DFT results

DFT-r2SCAN predicts that Al₂GeO (I-42d, #122) (remark: has imaginary modes; without LO-TO splitting) has a maximum zone-center phonon frequency (no LO-TO splitting) of 464 cm^-1.
DFT-r2SCAN predicts that scheelite-type RbIO₄ (remark: without LO-TO splitting) has a maximum zone-center phonon frequency (no LO-TO splitting) of 859 cm^-1. When it is measured, the highest zone-centre phonon is 853.3 cm⁻¹ (powder, 293 K, Raman).
DFT-r2SCAN gives AgO (I41/a) (remark: without LO-TO splitting) a maximum zone-center phonon frequency (no LO-TO splitting) of 552 cm^-1.
DFT-r2SCAN predicts that ZrRuTe (zirconium ruthenium telluride) (F-43m, #216) (remark: without LO-TO splitting) has a maximum zone-center phonon frequency (no LO-TO splitting) of 210 cm^-1.
r2SCAN+rVV10 gives δ-CsPbI₃ (remark: without LO-TO splitting) a maximum zone-center phonon frequency (no LO-TO splitting) of 119 cm^-1.
r2SCAN+U gives MgNiP2O7 (P-1) (remark: without LO-TO splitting) a maximum zone-center phonon frequency (no LO-TO splitting) of 1174 cm^-1.
r2SCAN+rVV10 gives Sr₆Se₅ (strontium selenide) (C2/m, #12) (remark: without LO-TO splitting) a maximum zone-center phonon frequency (no LO-TO splitting) of 163 cm^-1.
r2SCAN+U predicts that SrCaCr(PO₄)₂ (P-1, #2) (remark: without LO-TO splitting) has a maximum zone-center phonon frequency (no LO-TO splitting) of 1161 cm^-1.
DFT-r2SCAN predicts that CaNbF₇ (calcium niobium fluoride) (P2₁/m, #11) (remark: without LO-TO splitting) has a maximum zone-center phonon frequency (no LO-TO splitting) of 652 cm^-1.
r2SCAN+rVV10 gives Nd₃AgSiSe₇ (P6₃, #173) (remark: without LO-TO splitting) a maximum zone-center phonon frequency (no LO-TO splitting) of 448 cm^-1.
r2SCAN+rVV10 gives 2H-WS₂ (P6₃/mmc, #194) (remark: without LO-TO splitting) a maximum zone-center phonon frequency (no LO-TO splitting) of 444 cm^-1. In experiments on it, the highest zone-centre phonon is 438 cm⁻¹ (at 300 K, by infrared reflectance, on a pressed pellet).
DFT-r2SCAN predicts that Fe₆Si₂B (P-62m, #189) (remark: without LO-TO splitting) has a maximum zone-center phonon frequency (no LO-TO splitting) of 613 cm^-1.
DFT-r2SCAN gives TiMo₃N₄ (titanium molybdenum nitride) (Pm-3m, #221) (remark: has imaginary modes; without LO-TO splitting) a maximum zone-center phonon frequency (no LO-TO splitting) of 462 cm^-1.
DFT-r2SCAN predicts that Cu₂O(AsO₄) (Pnnm, #58) (remark: has imaginary modes; without LO-TO splitting) has a maximum zone-center phonon frequency (no LO-TO splitting) of 839 cm^-1.
DFT-r2SCAN predicts that FeRh2Se4 (C2/m) (remark: without LO-TO splitting) has a maximum zone-center phonon frequency (no LO-TO splitting) of 241 cm^-1.
r2SCAN+U gives CaY₃Mn₄O₁₂ (calcium yttrium manganese oxide) (Pm, #6) (remark: without LO-TO splitting) a maximum zone-center phonon frequency (no LO-TO splitting) of 576 cm^-1.